First-principles data

| Formula | Space group | Case | measured | Theory | Remark | Result |
|---|---|---|---|---|---|---|
| BaSc2S4 | No. 63 | - | - | r²SCAN+rVV10 | - | atomic volume 23 Å^3/atom |
| Ba2TiVO6 | No. 225 | - | - | DFT (r2SCAN) | - | maximum atomic magnetic moment μ_max 0.77 μB; μ_0M_s 0.09 T; unsigned degree of spin polarisation at EF 100 %; ferromagnetic stabilization energy relative to the lowest competing magnetic order 42 meV per magnetic atom |
| AlF3·H2O | Cm | - | - | r²SCAN+rVV10 | - | atomic volume 10 Å^3/atom |
| RhSbSe | No. 31 | - | RhSbSe (pyrite type, P213): density = 8.56 g/cm³ (298 K, ordered, X-ray density) | r²SCAN+D4 | - | theoretical density 8.18 g/cc; formation energy with respect to competing phases 19 meV/atom |
| Tl4CaBr6 | P4/mnc | - | - | DFT (r2SCAN) | - | electronic contribution to the dielectric constant from r2SCAN 4.72 |
| CuGaF6 | R-3 | - | - | DFT-PBE | - | computed Eg^dir 1.15 eV |
| Cr8O21 | No. 1 | - | - | r²SCAN+U | - | atomic volume 16 Å^3/atom |
| NaSnP | P63mc | - | - | HSEsol | - | net spin moment 0.0 Bohr magnetons per atom |
| Na2Ta3Se9 | No. 38 | - | - | DFT (r2SCAN) | - | computed energy band gap 0.0 eV |
| Cr2AlC MAX phase | No. 194 | - | bulk modulus = 138 GPa (polycrystal, ultrasonic speeds of sound) | DFT (r2SCAN) | - | bulk modulus B0 167 GPa |
| Mn6Ni16P7 | No. 225 | - | volume = 11.57 Å³/atom (diffraction) | DFT (r2SCAN) | - | atomic volume 11 Å^3/atom |
| LuOs3Be2 | No. 191 | without spin polarization | - | DFT (r2SCAN) | - | heat of formation -0.2 eV atom⁻¹ |
| Ba3MgPa2O9 | No. 164 | - | - | DFT (r2SCAN) | - | theoretical density 7.20 g/cc; formation energy with respect to competing phases 11 meV/atom; atomisation energy per atom 6.56 eV atom⁻¹ |
| NaNiMn2O6 | No. 8 | - | - | DFT-PBE | - | heat of formation -1.5 eV atom⁻¹ |
| NbV3O6 | R-3 | - | - | r²SCAN+U | - | net spin moment 0.0 Bohr magnetons per atom |
| CdPbPo2 | No. 156 | - | - | r²SCAN+rVV10 | - | net spin moment 0.0 Bohr magnetons per atom |
| kappa-Al2O3 | - | - | volume = 9.03 Å³/atom (diffraction) | hybrid DFT (HSE06) | - | atomic volume 9 Å^3/atom |
| Si2P3H5 | No. 146 | - | - | DFT (r2SCAN) | - | net spin moment 0.0 Bohr magnetons per atom |
| Hg3ZnBr4 | C2/m | - | - | r²SCAN+D4 | - | atomic volume 29 Å^3/atom |
| Cs3NiCoO5 | No. 156 | - | - | DFT (r2SCAN) | the magnetic order is undecided | maximum atomic magnetic moment μ_max 2.72 μB; μ_0M_s 0.10 T |
| Ca2Fe2O5 | No. 46 | - | Ca2Fe2O5 (Pnma): density = 3.98 g/cm³ | DFT-PBE | - | theoretical density 3.99 g/cc; formation energy with respect to competing phases -45 meV/atom; atomisation energy per atom 5.33 eV atom⁻¹ |
| CuBeAs | No. 216 | - | - | r²SCAN+rVV10 | - | atomic volume 14 Å^3/atom |
| Co7Ni | Im-3m | - | - | DFT-PBE | - | maximum atomic magnetic moment μ_max 1.87 μB; μ_0M_s 1.69 T; unsigned degree of spin polarisation at EF 74 %; ferromagnetic stabilization energy relative to the lowest competing magnetic order 175 meV per magnetic atom |
| LiGaS2 | No. 122 | - | LiGaS2 (Pna21): band gap = 4.15 eV | hybrid DFT (HSE06) | - | computed Eg^dir 4.22 eV |